Band gap: calculated and measured

### Th3P4 (I-43d)
| source | value | notes |
|---|---|---|
| expt. | 0.43 eV | Th3P4 type |
| expt. | 0.44 eV | experimental value quoted from Schoenes et al. |
| r2SCAN+rVV10 | 0.49 eV | calculated |
| HSE06 | 0.65 eV | calculated |
| r2SCAN | 0.53 eV | calculated |

### tetragonal CsAuI3 perovskite (I4/mmm)
| source | value | notes |
|---|---|---|
| expt. | 1.31 eV | - |
| PBE0 | 2.03 eV | calculated |
| LDA | 0.19 eV | calculated |
| PBE | 0.41 eV | calculated |

### delta-AuSn (P63/mmc)
| source | value | notes |
|---|---|---|
| expt. | 0 eV | B8_1, a metal, no gap |
| HSE06 | 0.00 eV | calculated |
| PBEsol | 0.00 eV | calculated |
| PBE | 0.00 eV | calculated |

### LaRh5 (P6/mmm)
| source | value | notes |
|---|---|---|
| expt. | 0 eV | a metal, no gap |
| r2SCAN | 0.00 eV | calculated |
| PBEsol | 0.00 eV | calculated |
| LDA | 0.00 eV | calculated |

### Sn2SiS4 (P21/c)
| source | value | notes |
|---|---|---|
| expt. | 2.0 eV | monoclinic |
| r2SCAN | 2.09 eV | calculated |
| LDA | 1.73 eV | calculated |
| HSE06 | 2.51 eV | calculated |

### BaMg3SiN4 (P-1)
| source | value | notes |
|---|---|---|
| expt. | 4.0 eV | approximate |
| r2SCAN | 2.45 eV | calculated |
| HSE06 | 3.16 eV | calculated |

### PbTa2V2O11 (Cm)
| source | value | notes |
|---|---|---|
| expt. | 2.24 eV | powder, UV-vis diffuse reflectance |
| DD-r2SCANH with spin-orbit coupling | 4.80 eV | calculated |
| r2SCAN | 3.13 eV | calculated |

### Rh3Bi14 (Fddd)
| source | value | notes |
|---|---|---|
| expt. | 0 eV | a metal, no gap |
| r2SCAN+rVV10 | 0.00 eV | calculated |

### MgTi2O5 (Cmcm)
| source | value | notes |
|---|---|---|
| expt. | 3.4 eV | pseudobrookite |
| expt. | 3.6 eV | 298 K |
| PBEsol | 2.72 eV | calculated |
| PBEsol+DMFT | 3.94 eV | calculated |
| HSE06 | 4.53 eV | calculated |

### C14 Laves phase ZrTc2
| source | value | notes |
|---|---|---|
| expt. | 0 eV | C14, a metal, no gap |
| PBEsol | 0.00 eV | calculated |
| r2SCAN | 0.00 eV | calculated |

### Sc2Fe3Si5 (P4/mnc)
| source | value | notes |
|---|---|---|
| expt. | 0 eV | tP40 (Fe3Sc2Si5 type), a metal, no gap |
| r2SCAN | 0.00 eV | calculated |

### FeSi-type AuBe
| source | value | notes |
|---|---|---|
| expt. | 0 eV | a metal, no gap |
| PBE | 0.00 eV | calculated |
| LDA | 0.00 eV | calculated |
| r2SCAN | 0.00 eV | calculated |